## Cd2Cr2O5 [Ima2]
PBE+U results
highest spin moment of any atom: 2.970 Bohr magnetons

## MnCdTe₂ [R3m, #160]
BLYP results
remark: not the ground state
highest spin moment of any atom: 4.299 Bohr magnetons

## GdNaO₂ [I4₁/amd, #141], (001) biaxial strain, ε∥ = +3%, ε⊥ = 0
r2SCAN results
highest spin moment of any atom: 6.871 Bohr magnetons

## Li3Ni4ZnO8 [R-3m]
r2SCAN results
highest spin moment of any atom: 1.300 Bohr magnetons

## Nb6Ni16Ge6Si [Fm-3m]
PBE results
highest spin moment of any atom: 0.000 Bohr magnetons

## NiF₂ [P4₂/mnm, #136], using the VF₂ cell parameters
PBE results
highest spin moment of any atom: 1.724 Bohr magnetons
experiment: unstrained NiF2 (rutile, P42/mnm): ordered moment 2 μB (for Ni)

## Gd₂CF₂ [P-3m1, #164]
r2SCAN results
highest spin moment of any atom: 6.772 Bohr magnetons

## IrMnLiO₄ [Imma, #74]
r2SCAN results
highest spin moment of any atom: 3.810 Bohr magnetons

## Fe₃InO₆ [R3, #146], biaxial ε∥ = -2%, (0001) plane
PBEsol results
highest spin moment of any atom: 3.708 Bohr magnetons
average of the two in-plane principal stresses (tension taken as positive): -6.834 GPa

## double perovskite MoNiBa₂O₆ [Fm-3m, #225]
revPBE results
remark: not the ground state
highest spin moment of any atom: 1.622 Bohr magnetons
experiment: ordered moment 2.04 μB (for Ni, by neutron diffraction, on a powder)

## NiBrI [R3m, #160]
rev-vdW-DF2 results
highest spin moment of any atom: 1.232 Bohr magnetons

## Fe₅Y₃GeO₁₄ [P3, #143]
r2SCAN results
highest spin moment of any atom: 4.040 Bohr magnetons